Calculated properties

[PBE] GeSi3 in #6: lattice parameter along the a axis = 6.781 Å, lattice parameter b = 3.924 Å, unit-cell edge length c = 9.595 Å, volumetric mass density = 3.061 g/cm³, average nearest-neighbor distance = 2.384 Å, conventional unit-cell parameter β = 90.03 degrees
[r²SCAN] PtCu5Al2 in R-3m, at 2 GPa: lattice parameter along the a axis = 4.125 Å, unit-cell edge length c = 20.25 Å, volumetric mass density = 9.461 g/cm³, average nearest-neighbor distance = 2.464 Å, shortest Al nearest-neighbour distance = 2.466 Å, maximum first-shell Al–neighbour separation r_max = 2.966 Å
[PBE] PtNiSi2 in Pmn21: lattice parameter along the a axis = 3.523 Å, lattice parameter b = 5.402 Å, unit-cell edge length c = 5.836 Å, volumetric mass density = 9.267 g/cm³, average nearest-neighbor distance = 2.366 Å, shortest Ni nearest-neighbour distance = 2.371 Å
[r²SCAN] wurtzite SiGe in P63mc: lattice parameter along the a axis = 3.903 Å, unit-cell edge length c = 6.452 Å, volumetric mass density = 3.929 g/cm³, average nearest-neighbor distance = 2.396 Å
[PBEsol] baddeleyite-type HfO2: lattice parameter along the a axis = 5.096 Å, lattice parameter b = 5.177 Å, unit-cell edge length c = 5.271 Å, volumetric mass density = 10.20 g/cm³, average nearest-neighbor distance = 2.071 Å, conventional unit-cell parameter β = 99.62 degrees [observed: a = 5.116, b = 5.172, c = 5.295 Å (on the paper's own axes), density = 10.108 g/cm³ (monoclinic, baddeleyite type, 298 K, X-ray density)]
[PBE] ZrGeSi4N8 in #160: lattice parameter along the a axis = 5.736 Å, unit-cell edge length c = 14.33 Å, volumetric mass density = 4.738 g/cm³, average nearest-neighbor distance = 1.871 Å, shortest Si nearest-neighbour distance = 1.762 Å, maximum first-shell Si–neighbour separation r_max = 1.987 Å
[PBE] Ag2Ta2P3Cl3 in #38: lattice parameter along the a axis = 8.930 Å, lattice parameter b = 3.209 Å, unit-cell edge length c = 13.82 Å, volumetric mass density = 6.514 g/cm³, average nearest-neighbor distance = 2.519 Å
[PBE] SnWO5 in #107, at a pressure of 12 GPa: lattice parameter along the a axis = 5.305 Å, unit-cell edge length c = 8.459 Å, volumetric mass density = 5.337 g/cm³, average nearest-neighbor distance = 1.834 Å, shortest W nearest-neighbour distance = 1.749 Å, maximum first-shell W–neighbour separation r_max = 1.849 Å
[PBE] C15 TaCo2: lattice parameter along the a axis = 6.733 Å, volumetric mass density = 13.01 g/cm³, average nearest-neighbor distance = 2.517 Å, shortest Co nearest-neighbour distance = 2.380 Å, maximum first-shell Co–neighbour separation r_max = 2.380 Å [observed: a = 6.752 Å (C15); TaCo2 (α, MgZn2 type, P63/mmc): density = 12.73 g/cm³ (X-ray density, X-ray diffraction)]
[PBEsol] Cd5S2Se2Te in #119: lattice parameter along the a axis = 4.303 Å, unit-cell edge length c = 30.20 Å, volumetric mass density = 5.416 g/cm³, average nearest-neighbor distance = 2.600 Å, shortest S nearest-neighbour distance = 2.552 Å, maximum first-shell S–neighbour separation r_max = 2.556 Å
[PBE+D3(BJ)] Bi2Sb4Se2Te7 in #8, (100)-plane biaxial strain: -1.5%: lattice parameter along the a axis = 22.39 Å, lattice parameter b = 4.192 Å, unit-cell edge length c = 10.04 Å, volumetric mass density = 7.128 g/cm³, average nearest-neighbor distance = 2.967 Å, shortest Sb nearest-neighbour distance = 2.813 Å
[PBE+D3(BJ)] TaWS2Se2 in #187: lattice parameter along the a axis = 3.283 Å, unit-cell edge length c = 12.41 Å, volumetric mass density = 8.408 g/cm³, average nearest-neighbor distance = 2.502 Å, shortest S nearest-neighbour distance = 2.436 Å, maximum first-shell S–neighbour separation r_max = 2.436 Å
[PBE+U] Sr3ZnVO6 in #9: lattice parameter along the a axis = 9.537 Å, lattice parameter b = 9.832 Å, unit-cell edge length c = 6.536 Å, conventional unit-cell parameter β = 94.60 degrees
[PBE] Ba2Mn2Sb3Bi in #107: lattice parameter along the a axis = 4.491 Å, unit-cell edge length c = 24.81 Å, volumetric mass density = 6.362 g/cm³, average nearest-neighbor distance = 3.071 Å, shortest Sb nearest-neighbour distance = 2.740 Å, maximum first-shell Sb–neighbour separation r_max = 3.596 Å
[LDA] Mo3Mn3IrPt in #6: lattice parameter along the a axis = 5.337 Å, lattice parameter b = 4.212 Å, unit-cell edge length c = 5.356 Å, volumetric mass density = 13.28 g/cm³, average nearest-neighbor distance = 2.525 Å, conventional unit-cell parameter β = 119.3 degrees
[LDA] TiVSi2 in #47: lattice parameter along the a axis = 3.387 Å, lattice parameter b = 3.746 Å, unit-cell edge length c = 4.114 Å, volumetric mass density = 4.930 g/cm³, average nearest-neighbor distance = 2.525 Å
[PBE] AlN, (0001)-plane biaxial strain: -2%: lattice parameter along the a axis = 3.069 Å, unit-cell edge length c = 5.077 Å, volumetric mass density = 3.286 g/cm³, average nearest-neighbor distance = 1.881 Å, shortest N nearest-neighbour distance = 1.881 Å, maximum first-shell N–neighbour separation r_max = 1.909 Å [observed: unstrained AlN (wurtzite, P63mc): a = 3.111, c = 4.979 Å, density = 3.26 g/cm³ (300 K)]
[PBE] Ni2GeSi in #26, (100)-plane biaxial strain: -0.5%: lattice parameter along the a axis = 3.469 Å, lattice parameter b = 5.706 Å, unit-cell edge length c = 5.229 Å, volumetric mass density = 6.999 g/cm³, average nearest-neighbor distance = 2.316 Å, shortest Si nearest-neighbour distance = 2.288 Å
[PBEsol] In5PAs4 in R3m: lattice parameter along the a axis = 4.277 Å, unit-cell edge length c = 52.31 Å, volumetric mass density = 5.439 g/cm³, average nearest-neighbor distance = 2.607 Å, shortest As nearest-neighbour distance = 2.625 Å, maximum first-shell As–neighbour separation r_max = 2.637 Å
[PBE] PdNi3Ge2Si2 in #6, (001)-plane biaxial strain: +1%: lattice parameter along the a axis = 5.625 Å, lattice parameter b = 3.357 Å, unit-cell edge length c = 5.848 Å, volumetric mass density = 7.277 g/cm³, average nearest-neighbor distance = 2.371 Å, shortest Si nearest-neighbour distance = 2.322 Å
[r²SCAN] CsCu2Br3 in #63, uniaxial [010] strain of -0.5%: lattice parameter along the a axis = 9.677 Å, lattice parameter b = 12.56 Å, unit-cell edge length c = 5.785 Å, volumetric mass density = 4.720 g/cm³, average nearest-neighbor distance = 2.671 Å, shortest Cs nearest-neighbour distance = 3.678 Å [observed: CsCu2Br3 (Cmcm): a = 9.871, b = 12.348, c = 5.813 Å (diffraction, on the paper's own axes)]
[r²SCAN] HfV2H4 in #88: lattice parameter along the a axis = 5.390 Å, unit-cell edge length c = 7.790 Å, volumetric mass density = 8.346 g/cm³, average nearest-neighbor distance = 1.822 Å, shortest V nearest-neighbour distance = 1.790 Å, maximum first-shell V–neighbour separation r_max = 1.820 Å
[PBEsol] BaSr2O3 in #164, P-3m1-type order, 33% pairs of dissimilar atoms: lattice parameter along the a axis = 3.707 Å, unit-cell edge length c = 9.131 Å, volumetric mass density = 5.511 g/cm³, average nearest-neighbor distance = 2.609 Å
[PBEsol] Ag2HgSiO4 in #7, uniaxial [010] strain of +1.6%: lattice parameter along the a axis = 5.355 Å, lattice parameter b = 6.280 Å, unit-cell edge length c = 8.463 Å, volumetric mass density = 7.526 g/cm³, average nearest-neighbor distance = 1.877 Å, shortest Hg nearest-neighbour distance = 2.228 Å
[PBEsol] La2IrSn4 in #38: lattice parameter along the a axis = 4.559 Å, lattice parameter b = 4.588 Å, unit-cell edge length c = 17.43 Å, volumetric mass density = 8.608 g/cm³, average nearest-neighbor distance = 2.859 Å, shortest Sn nearest-neighbour distance = 2.560 Å
[PBE] SnSi3O8 in #25: lattice parameter along the a axis = 6.216 Å, lattice parameter b = 6.227 Å, unit-cell edge length c = 5.683 Å, volumetric mass density = 4.997 g/cm³, average nearest-neighbor distance = 1.811 Å
[PBEsol] TiAlO3 in R3c: lattice parameter along the a axis = 4.963 Å, unit-cell edge length c = 13.34 Å, volumetric mass density = 4.299 g/cm³, average nearest-neighbor distance = 1.900 Å, shortest Ti nearest-neighbour distance = 2.006 Å, maximum first-shell Ti–neighbour separation r_max = 2.077 Å
[PBE] WMoN2 in #164, (0001)-plane biaxial strain: +1%: lattice parameter along the a axis = 2.887 Å, unit-cell edge length c = 5.709 Å, volumetric mass density = 12.40 g/cm³, average nearest-neighbor distance = 2.191 Å, shortest Mo nearest-neighbour distance = 2.202 Å, maximum first-shell Mo–neighbour separation r_max = 2.202 Å
[PBEsol] pyrite-type SiP2 in Pa-3: lattice parameter along the a axis = 5.692 Å, volumetric mass density = 3.243 g/cm³, average nearest-neighbor distance = 2.236 Å [observed: a = 5.691 Å (diffraction)]
[PBEsol] ZrMoN2 in #187, (0001)-plane biaxial strain: +0.5%: lattice parameter along the a axis = 2.951 Å, unit-cell edge length c = 5.806 Å, volumetric mass density = 8.159 g/cm³, average nearest-neighbor distance = 2.195 Å, shortest Mo nearest-neighbour distance = 2.149 Å, maximum first-shell Mo–neighbour separation r_max = 2.149 Å
[PBE] HgSiN2 in #122, at a pressure of 2.5 GPa: lattice parameter along the a axis = 4.862 Å, unit-cell edge length c = 8.353 Å, volumetric mass density = 8.635 g/cm³, average nearest-neighbor distance = 1.903 Å, mean distance between the mercury site and the 4 closest atoms = 2.350 Å
[PBE+D3(BJ)] WMoSSe3 in #8, (100)-plane biaxial strain: -0.8%: lattice parameter along the a axis = 25.98 Å, lattice parameter b = 3.220 Å, unit-cell edge length c = 5.572 Å, volumetric mass density = 8.003 g/cm³, average nearest-neighbor distance = 2.481 Å, shortest Mo nearest-neighbour distance = 2.405 Å